formula	symmetry	case	functional	result	measured
rock-salt LiH	-	-	RPBE	heat of formation -0.35 eV atom⁻¹	formation enthalpy -90.54 kJ/mol (powder, 298.15 K, National Bureau of Standards evaluation of thermochemical measurements)
Li3InCo2O6	C2/m	-	DFT-PBEsol	GH 57.56 GPa; isotropic Young's modulus in the Voigt–Reuss–Hill (VRH) scheme 150.2 GPa; frequency of the highest optical mode at Γ in the computed cell 577.3 1/cm; mixing enthalpy with respect to R-3m LiCoO2 and R-3m LiInO2 62.23 meV per atom; Hill-averaged Poisson ratio 0.305; polycrystalline longitudinal sound velocity 6.150 km s⁻¹	-
CdAs2O6	P-31m	(11-20) surface, 9.8 Å film	DFT-PBEsol	valence band maximum below the vacuum level 7.67 eV	-
MgZnSe2	Cm	-	DFT-PBE	cell parameter a 7.174 Å; b-axis lattice constant 4.143 Å; lattice parameter c 13.59 Å; density 4.073 g/cm3; average nearest-neighbor distance ⟨dNN⟩ 2.520 Å; average distance between Se and its 4 nearest neighbours 2.541 Å	-